Simulation summary

With PET-MAD-S 1.6+D3(BJ) (machine-learned potential), we obtain for barium zinc tungstate (space group Fm-3m, no. 225) (uniaxially strained by -1.2% along [110]) a mean atomic volume of 13.2 A^3/atom. When unstrained Ba2ZnWO6 (Fm-3m) is measured, the volume is 13.37 Å³/atom (diffraction).

Calculations on GeSc2TiO6 (space group R3, no. 146) ((0001) in-plane biaxial strain of -1%) with PET-OMAD-S+D3(BJ) (machine-learned potential) yield a mean atomic volume of 11.4 A^3/atom.

With DFT (PBEsol), we obtain for SnNb3Ge4 (space group Pmm2, no. 25) a mean atomic volume of 19.9 A^3/atom.

With PET-MAD-S 1.6 (machine-learned potential), we obtain for Cu5CoSn2 (space group Pmm2, no. 25) (P = 2.5 GPa) a mean atomic volume of 13.4 A^3/atom.